Computed values

Within HSE, zinc-blende ZnS is found to have a magnetic moment of 0.00 Bohr magnetons per atom.
Within r²SCAN, NiPdGe (P4/nmm) is found to have a bulk modulus B of 177 GPa.
MnFeSb (F-43m, #216) was studied in r²SCAN, where its magnetic moment equals 0.67 Bohr magnetons per atom.
Ag2Cu2O3 (I4_1/amd, #141) was studied in r²SCAN, where its shear modulus of elasticity equals 19 GPa and its E-modulus equals 53 GPa.
Within r²SCAN, RbKS (P-43m, #215) is found to have an atomic volume of 36.5 Å3/atom.
arsenic trioxide (Cc, #9) was studied in r2SCAN+rVV10, where its magnetic moment equals 0.00 Bohr magnetons per atom.
titanium aluminum carbide 312 (P6_3/mmc, #194) was studied in r²SCAN, where its formation energy per atom equals -0.88 eV per atom.
thallium calcium bromide (Cmcm, #63) was studied in HSE, where its calculated bandgap energy equals 4.52 eV.
Within HSE, YbNiBiF (P4/nmm, #129) is found to have a calculated bandgap energy of 0.00 eV.
Within r²SCAN, AuP2O6 (Pbam, #55) is found to have a largest atom-resolved magnetic moment of 0.53 μB, a magnetisation μ_0M of 0.00 T and an E(lowest non-FM order) − E(FM) of -49 meV per magnetic atom.
Within r²SCAN, BaPd4As4 (I422, #97) is found to have an atomic volume of 20.8 Å3/atom.
Within r2SCAN+U, CaCrF6 (R-3) is found to have an atomic volume of 14.3 Å3/atom. In experiments on CaCrF6 (R-3), the volume is 14.54 Å³/atom (diffraction).